First-principles data

Within r2SCAN, Ba2GeSe4 (Ama2) is found to have a mean atomic volume of 33 Å^3/atom. As measured, Ba2GeSe4 (P21/m) has a volume of 30.72 Å³/atom (diffraction).

Within r²SCAN-L, lithium gold silicide (LiAu2Si) (Fm-3m) is found to have a ΔH_f of -0.2 eV per atom.

barium zinc oxide (BaZnO2) (P3_121) (-3% uniaxial strain along [1-100]) was studied in r2SCAN, where its E_strained − E_unstrained equals 4.324 meV atom⁻¹ and its tension-positive uniaxial stress equals -2.750 GPa.

Within r2SCAN, AlSiCN (P3m1) (-3% biaxial strain in the (11-20) plane) is found to have an E_strained − E_unstrained of 30.11 meV atom⁻¹ and an average in-plane normal stress (+ tensile, − compressive) of -15.55 GPa.

Zn5S3SeTe (R3m) (+1.5% biaxial strain in the (10-10) plane) was studied in PBEsol, where its E_strained − E_unstrained equals 3.618 meV atom⁻¹ and its average in-plane normal stress (+ tensile, − compressive) equals 1.763 GPa.

Within HSE06, CaCu5-type SrPt5 (-1.2% biaxial strain in the (10-10) plane) is found to have a mean atomic volume of 18 Å^3/atom. In experiments on unstrained SrPt5 (P6/mmm), the volume is 18.35 Å³/atom (diffraction).

Within PBEsol, Ba2SrNa intermetallic (Cmm2) (on the lattice of Ba2SrCa) is found to have an average nearest-neighbour interatomic distance of 3.936 Å and an average Na-site bond length (14 nearest neighbors) of 4.251 Å.

Pb5Se4Te (R-3m) (+2% biaxial strain in the (0001) plane) was studied in r²SCAN+rVV10, where its calculated minimum direct band gap equals 0.690 eV.

Within HISS+SOC, In2Ga3P2Sb3 (R3m) is found to have a calculated VBM–CBM gap of 0.2 eV.

CuAu-I-type IrMn (+3.6% shear strain between [110] and [001]) was studied in mBEEF, where its DOS near E_F (about ±0.4 eV) equals 1.065 states/eV per atom, its largest on-site spin moment equals 3.191 μB, its E_strained − E_unstrained equals 8.430 meV atom⁻¹ and its shear stress component equals 5.729 GPa.

Within HISS+SOC, LaZn3Al (I4mm) is found to have a mean atomic volume of 20 Å^3/atom.

Within HSE06, potassium copper phosphide (K3Cu3P2) (R-3m) (at 1 GPa) is found to have a calculated minimum direct band gap of 2.079 eV.

V2S3Te (P3m1) was studied in HSE06 (remark: doubtful: it includes the strain energy of another functional's geometry), where its ΔH_f equals -0.9 eV per atom.

t-Se (-0.75% biaxial strain in the (10-10) plane) was studied in rVV10 (remark: without LO-TO splitting), where its maximum zone-center phonon frequency (no LO-TO splitting) equals 196 cm⁻¹. When unstrained Se (trigonal, P3121) is measured, the highest zone-centre phonon is 29.5 meV, or 238 cm⁻¹ (A1 mode, Raman).

Within PBEsol+DMFT, scandium niobium oxide (Sc5Nb2O12) (C2/m) (on the lattice of La5Nb2O12) is found to have a largest screened d-shell local moment in the paramagnetic phase of 0.178 μB, a largest instantaneous d-shell magnetic moment of 1.403 μB and a QP mass enhancement of 1.266.

Within HSE12, LiMg2NTe (P4/mmm) is found to have a calculated minimum direct band gap of 2.260 eV.